rubidium sodium ruthenium fluoride Rb2NaRuF6 (Fm-3m), (110) surface, 9.0 Å film | r2SCAN | VBM depth below vacuum 4.36 eV
RbBS2, (11-20)-oriented slab, about 8 Å thick, with Na for the outermost Rb | r2SCAN | VBM depth below vacuum 5.21 eV
zirconium disulfide (ZrS2) (R-3m), 2D sheet, 1 layer | MS2 | VBM depth below vacuum 6.73 eV; vs lab value: ZrS2 (P-3m1): ionisation energy 6.9 eV (single crystal, (001) face, photoemission threshold)
cesium rubidium iodide Cs3Rb2I5, (100)-oriented slab, about 8 Å thick ({211} on the underlying cubic axes), with Na for the outermost Cs | PBEsol | VBM depth below vacuum 5.82 eV